First-principles data

r²SCAN0 gives Vac_Se^0 (next to 1 Ag and 3 Cd) in GaCd2AgSe4 (Cm, monoclinic) (calculated in a cell of 32 atoms) a calculated widest band gap in the vicinity of the Fermi level of 1.820 eV and a calculated HOMO-LUMO energy gap ΔEHL of 1.820 eV. Experiment gives undoped GaCd2AgSe4 (phase not stated) a band gap of 1.7 eV (293 K, approximate value).
DFT (r2SCAN) gives Vac_Ag^0 (site 3 of 3) in AlAg2Pd3 (C2/m, monoclinic) (calculated in a cell of 36 atoms) an average DOS within approximately ±0.4 eV of the Fermi level of 0.258 states/eV per atom.
HISS predicts that the LiPoO2Br (001) surface (P2_1/m, monoclinic) (7.2 Å thick) has an IP of 6.90 eV.
DFT (LDA) predicts that MnGe2Cl6 (C2/m, monoclinic) has a largest on-site spin moment of 4.542 μ_B.
hybrid DFT (HSE06) predicts that the SnPbMgS3 (11-20) surface (P3m1, trigonal) (7.9 Å thick) has a conduction band minimum below the vacuum level of 3.08 eV.
revPBE0 predicts that As_Se (site 6 of 6) in Ga3InTeSe3 (P1, triclinic) (1 of 12 replaced) (remark: doubtful) has a calculated widest band gap in the vicinity of the Fermi level of 0.237 eV, a calculated HOMO-LUMO energy gap ΔEHL of 0.000 eV, a cell spin magnetic moment of 0.500 μ_B and a largest on-site spin moment of 0.141 μ_B.
r²SCAN+D3(BJ) predicts that a sheet of TaSe2 (R-3m) (2 layers) has an E_vac − EF of 4.77 eV. Experimentally, TaSe2 (P63/mmc) has a work function of 5.5 eV (film, 4 layers, in-situ ultraviolet photoemission).
HLE17 gives the ZnBeTe2 (010) surface (Pna2_1, orthorhombic) (8.2 Å thick) an IP of 6.83 eV.
PET-OMAD-S (machine-learned potential) predicts that the FeSi2 (110) surface (Fm-3m, cubic) (3.8 Å thick) has a surface energy of 1.73 J m-2.
HISS predicts that the Au2Pd6Zr (100) surface (C2/m, monoclinic) (4.2 Å thick) has an E_vac − EF of 5.17 eV.
r²SCAN+rVV10 predicts that Vac_Al^0 (4-fold site) in GaAl3Mg2O8 (Cm, monoclinic) (calculated in a cell of 56 atoms) has a calculated widest band gap in the vicinity of the Fermi level of 4.436 eV and a calculated HOMO-LUMO energy gap ΔEHL of 0.347 eV.
DFT (r2SCAN) gives Ru_Ge in Cu2GeS3 (Cm, monoclinic) (1 of 5 replaced) a cell parameter a of 6.453 angstrom, a lattice parameter b of 11.07 angstrom, a unit cell dimension c of 3.744 angstrom, a ⟨dNN⟩ (dopant site, 4-fold coordination) of 2.245 angstrom and a change in average atomic volume of -0.798 %.
hybrid DFT (HSE06) gives AlPd2ScSr (I-4m2, tetragonal) an average DOS within approximately ±0.4 eV of the Fermi level of 0.547 states/eV per atom.
PBEsol+U predicts that CrMo2VO6 (R3, rhombohedral) (remark: doubtful) has a largest on-site spin moment of 2.630 μ_B.
DFT (r2SCAN) predicts that a neutral O vacancy (4-fold site) in BaCo2P2O8 (R-3) (52-atom cell) (remark: doubtful: the cells may differ in a second way, such as a distortion that only some of them made, so their differences needn't come from the stated change) has a calculated widest band gap in the vicinity of the Fermi level of 0.945 eV.
r²SCAN+D3(BJ) predicts that Cl_S (site 1 of 4) in hexagonal In2ZnS4 (P-3m1, trigonal) (1 of 24 replaced) has a cell parameter a of 3.901 angstrom, a unit cell dimension c of 24.70 angstrom, a ⟨dNN⟩ (dopant site, 3-fold coordination) of 2.731 angstrom and a change in average atomic volume of 0.694 %.
DFT (r2SCAN) predicts that Vac_Te^0 (site 4 of 6) in Zn3Cd2MgTe6 (Pm, monoclinic) (24-atom cell, chemical potentials of the pure elements) has a formation enthalpy of 2.83 eV.
DFT (r2SCAN) gives Hg_Cd^0 (next to 3 Se and 1 Te) in HgCd2SeTe2 (P3m1, trigonal) (36-atom cell, chemical potentials of the pure elements) a formation enthalpy of 0.95 eV.
DFT (r2SCAN) predicts that Hf substituting for Ta (site 1 of 2) in Ta3Nb8 (C2/m) (11.1% Hf) has a cell parameter a of 13.59 angstrom, a lattice parameter b of 4.720 angstrom, a unit cell dimension c of 7.165 angstrom, a ⟨dNN⟩ (dopant site, 8-fold coordination) of 2.927 angstrom and a change in average atomic volume of 0.576 %.
hybrid DFT (HSE06) predicts that Cr_Mo in MoWTaP3 (P-6m2, hexagonal) (1 of 6 replaced) has an average DOS within approximately ±0.4 eV of the Fermi level of 0.364 states/eV per atom.
DFT (PBEsol) predicts that a neutral Cd-on-Zn antisite (site 2 of 2) in MgCdZn6O8 (P3m1) (32-atom cell, from the pure elements) has a formation enthalpy of 1.22 eV.
DFT (PBEsol) gives Ru_Li in NbLiO2 (P6_3/mmc, hexagonal) (1 of 8 replaced) (remark: doubtful: the cell isn't fully relaxed) a cell spin magnetic moment of 1 μ_B and a largest on-site spin moment of 0.614 μ_B.
r²SCAN+D3(BJ)-ATM predicts that O_Se in skippenite (Bi2Se2Te) (1 of 14 replaced) (remark: doubtful: it includes the strain energy of another functional's geometry) has a ΔE_sub of -0.54 eV.
DFT (PBEsol) gives P substituting for C (site 2 of 3) in Ti4W4C5 (R3m) (1 in 10) an average DOS within approximately ±0.4 eV of the Fermi level of 0.461 states/eV per atom.